Calculated properties

Compound  Space group  Functional  Mean atomic volume [Å³/atom]  expt.
SnIr₂U₂Ge₃  Immm  GGA-PBE  20.1  -
Ac2Cu2O5  Cmcm  r2SCAN meta-GGA  13.6  -
CoLa₂H₂  I4/mmm  GGA-PBE  17.7  -
cubic ReK₂Cl₆  -  r²SCAN+rVV10  25.6  volume = 26.64 Å³/atom (diffraction)
SrPdSi  P213  GGA-PBE  23.5  -
UMnO₄  Imma  r²SCAN+U+rVV10  12.8  volume = 13.06 Å³/atom (diffraction)
Cu4ThO8  I4/mmm  r2SCAN meta-GGA  15.3  -
Ta₉C₈S₂  R3̄m  r²SCAN+rVV10  12.3  -
La2NiCrO6  P-1  r²SCAN+U  11.7  -
NaBaPdH3  P63/mmc  HSE06 hybrid DFT  16.1  -
LiGeBO3  P-1  r2SCAN meta-GGA  12.1  -
LiCaF3  R3c  PBE0  12.3  -
Be₃SiB₂  I4̄2d  r2SCAN meta-GGA  8.6  -
AlAuAc₂  Fm3̄m  r2SCAN meta-GGA  31.0  -
Fe₃AgO₆  P3̄1m  r²SCAN+U  12.2  -
Fe₂PrB₆  Pmma  GGA-PBE  9.5  -
NdZn2Ga2  I4/mmm  r2SCAN meta-GGA  18.8  -
MoMg₂O₅  C2/c  GGA-PBE  18.1  -
Rh₆TiB₃  P6₃mc  r2SCAN meta-GGA  11.8  -
Fe2NiPtN  P4/mmm  GGA-PBE  11.4  -
TiCrNaO₄  P1  r²SCAN+U  12.1  -
K2Cd(N3)4  C2  r2SCAN meta-GGA  16.3  -
TlMo3O8  P-3m1  r2SCAN meta-GGA  17.8  -
CdNa₂O₂  P2₁/c  HSE06 hybrid DFT  14.4  -
CsNaBe2O3  Cm  r²SCAN+rVV10  15.3  -
IrSc₂Li  Fm3̄m  r2SCAN meta-GGA  17.3  -
AlGaAg₂Te₄  I4̄  r²SCAN+rVV10  30.2  -
BeLiF₃  R3̄c  PBE0  9.6  -
vacancy-ordered double perovskite PdCs₂Br₆  Fm3̄m  HSEsol  33.3  -
Na₂RbBO₃  Pmmn  r2SCAN meta-GGA  18.9  -
RuCrF₈  P1̄  r²SCAN+U  12.5  -
NiHf₂  I4/mcm  r2SCAN meta-GGA  17.7  volume = 17.95 Å³/atom (diffraction)